{"formula": "AgCuAl", "sg": "Imm2, orthorhombic", "xc": "MACE-MPA-0 (machine-learned potential)", "remark": "doubtful", "lowest optical phonon at the zone centre (negative if imaginary) [cm⁻¹]": 123.9}
{"formula": "Hg2SeTe", "sg": "P-4m2", "xc": "PET-OMat-S (machine-learned potential)", "lowest optical phonon at the zone centre (negative if imaginary) [cm⁻¹]": 19.54}
{"formula": "willemite-II Si3N4", "sg": "I-43d, cubic", "xc": "PET-OMAD-S (machine-learned potential)", "lowest optical phonon at the zone centre (negative if imaginary) [cm⁻¹]": 267.3}
{"formula": "WSeS", "sg": "P-6m2", "xc": "PET-MAD-S 1.6+D3(BJ) (machine-learned potential)", "lowest optical phonon at the zone centre (negative if imaginary) [cm⁻¹]": 10.50}
{"formula": "La2BiSb3", "sg": "Aem2, orthorhombic", "xc": "PET-MAD-S 1.6 (machine-learned potential)", "lowest optical phonon at the zone centre (negative if imaginary) [cm⁻¹]": -31.38}
{"formula": "NaLaZr2O6", "sg": "P4/mmm, tetragonal", "xc": "MACE-MPA-0 (machine-learned potential)", "lowest optical phonon at the zone centre (negative if imaginary) [cm⁻¹]": -97.20}
{"formula": "HgIn", "sg": "R-3m, rhombohedral", "case": "+2.4% (0001) biaxial strain", "xc": "DFT (PBEsol)", "lowest optical phonon at the zone centre (negative if imaginary) [cm⁻¹]": 67.33}
{"formula": "BN", "case": "atomically thin sheet", "xc": "rSCAN", "lowest optical phonon at the zone centre (negative if imaginary) [cm⁻¹]": 833.3}
{"formula": "PbCdI4", "sg": "P3m1, trigonal", "case": "+3.6% (0001) biaxial strain", "xc": "r2SCAN+rVV10", "lowest optical phonon at the zone centre (negative if imaginary) [cm⁻¹]": 16.40}
{"formula": "Sc2In2BN5", "sg": "R3m, rhombohedral", "xc": "MACE-MPA-0 (machine-learned potential)", "lowest optical phonon at the zone centre (negative if imaginary) [cm⁻¹]": -561.8}
{"formula": "ordered In0.2Al0.8N", "sg": "R-3m, rhombohedral", "case": "-0.75% (0001) biaxial strain", "experiment": "In0.2Al0.8N (alloy, P63mc): electronic permittivity 4.57 (film, in the basal plane, 300 K, spectroscopic ellipsometry), size of the birefringence 0.068 (film, at 413 nm, optically positive, spectroscopic ellipsometry)", "xc": "DFT (PBEsol)", "lowest optical phonon at the zone centre (negative if imaginary) [cm⁻¹]": 118.8, "mean electronic relative permittivity": 5.942, "long-wavelength refractive index (mean over directions)": 2.438, "birefringence (extraordinary less ordinary index)": 0.073}
{"formula": "Sn3Si2GeSe12", "sg": "P1, triclinic", "xc": "SevenNet-0 (machine-learned potential)", "lowest optical phonon at the zone centre (negative if imaginary) [cm⁻¹]": 19.37}
{"formula": "Mn2PI", "sg": "P3m1, trigonal", "xc": "PET-OMat-S (machine-learned potential)", "remark": "not the ground state; doubtful: it relaxed to a cell whose proportions differ from the given one's by over 8%", "lowest optical phonon at the zone centre (negative if imaginary) [cm⁻¹]": 28.95}
{"formula": "ordered Ti0.5Zr0.5C", "sg": "P4/mmm, tetragonal", "xc": "PET-MAD-S 1.6 (machine-learned potential)", "lowest optical phonon at the zone centre (negative if imaginary) [cm⁻¹]": 227.7}
{"formula": "C15 ScAl2", "xc": "r2SCAN meta-GGA", "lowest optical phonon at the zone centre (negative if imaginary) [cm⁻¹]": 175.3}
{"formula": "CuZn5O6", "sg": "Cm, monoclinic", "xc": "MACE-MPA-0 (machine-learned potential)", "lowest optical phonon at the zone centre (negative if imaginary) [cm⁻¹]": 73.71}
{"formula": "HfTi3Si3Ge", "sg": "Pm, monoclinic", "xc": "PET-OMAD-S (machine-learned potential)", "lowest optical phonon at the zone centre (negative if imaginary) [cm⁻¹]": 120.6}
{"formula": "SnPtS4", "sg": "P-3m1", "xc": "PBE+D3(BJ)", "lowest optical phonon at the zone centre (negative if imaginary) [cm⁻¹]": 33.25, "mean electronic relative permittivity": 12.07, "long-wavelength refractive index (mean over directions)": 3.475}
{"formula": "RuNiAl2", "sg": "P4/mmm, tetragonal", "xc": "RPBE", "lowest optical phonon at the zone centre (negative if imaginary) [cm⁻¹]": 154.7}
{"formula": "FeCoPtNi", "sg": "Pmmm, orthorhombic", "xc": "DFT (PBEsol)", "lowest optical phonon at the zone centre (negative if imaginary) [cm⁻¹]": 132.6}
{"formula": "AlGaB2As4", "sg": "P-42m, tetragonal", "case": "using the AlGaB2P4 cell parameters", "xc": "DFT-LDA", "lowest optical phonon at the zone centre (negative if imaginary) [cm⁻¹]": 86.25}
{"formula": "IrNiGe", "sg": "P63/mmc, hexagonal", "xc": "SevenNet-l3i5 (machine-learned potential)", "lowest optical phonon at the zone centre (negative if imaginary) [cm⁻¹]": -49.91}
{"formula": "Ba2PSbSe6", "sg": "Fm-3m, cubic", "xc": "MACE-MPA-0 (machine-learned potential)", "lowest optical phonon at the zone centre (negative if imaginary) [cm⁻¹]": -150.2}
{"formula": "AlCu", "sg": "P4/mmm, tetragonal", "case": "[110] axis strained uniaxially by -1.5%", "xc": "EAM (force field)", "remark": "doubtful: it relaxed to a cell whose proportions differ from the given one's by over 8%", "lowest optical phonon at the zone centre (negative if imaginary) [cm⁻¹]": 249.7}
{"formula": "GaSe", "case": "atomically thin sheet", "xc": "PET-MAD-S 1.6 (machine-learned potential)", "lowest optical phonon at the zone centre (negative if imaginary) [cm⁻¹]": 53.40}
{"formula": "HfSiW2O10", "sg": "Pmm2", "xc": "PET-OMat-S (machine-learned potential)", "lowest optical phonon at the zone centre (negative if imaginary) [cm⁻¹]": -454.0}
{"formula": "As", "sg": "Cmce, orthorhombic", "case": "at 0.5 GPa", "xc": "r2SCAN+rVV10", "remark": "doubtful: it relaxed to a cell whose proportions differ from the given one's by over 8%", "lowest optical phonon at the zone centre (negative if imaginary) [cm⁻¹]": 51.15}
{"formula": "alpha-Li3N", "case": "+1% (0001) biaxial strain", "experiment": "unstrained Li3N (P6/mmm): refractive index 2.12 (at 589 nm, only one index listed)", "xc": "r2SCAN meta-GGA", "lowest optical phonon at the zone centre (negative if imaginary) [cm⁻¹]": 46.04, "mean electronic relative permittivity": 5.120, "long-wavelength refractive index (mean over directions)": 2.263}
{"formula": "Li2O", "sg": "Fm-3m", "case": "-0.8% biaxial strain in the (111) plane", "experiment": "unstrained Li2O (Fm-3m): electronic permittivity 2.68 (infrared reflectivity)", "xc": "DFT (PBEsol)", "lowest optical phonon at the zone centre (negative if imaginary) [cm⁻¹]": 447.3, "mean electronic relative permittivity": 2.953}
{"formula": "ordered ZnS0.5Se0.5", "sg": "P-4m2, tetragonal", "case": "[100] axis strained uniaxially by -1%", "xc": "SevenNet-l3i5 (machine-learned potential)", "lowest optical phonon at the zone centre (negative if imaginary) [cm⁻¹]": 77.92}
{"formula": "ordered Sn0.25Si0.75", "sg": "P-4m2, tetragonal", "case": "[110] axis strained uniaxially by +0.75%", "xc": "DFT (PBE)", "lowest optical phonon at the zone centre (negative if imaginary) [cm⁻¹]": 97.71}
{"formula": "VFeSb", "sg": "F-43m", "xc": "DFT (PBEsol)", "lowest optical phonon at the zone centre (negative if imaginary) [cm⁻¹]": 221.5}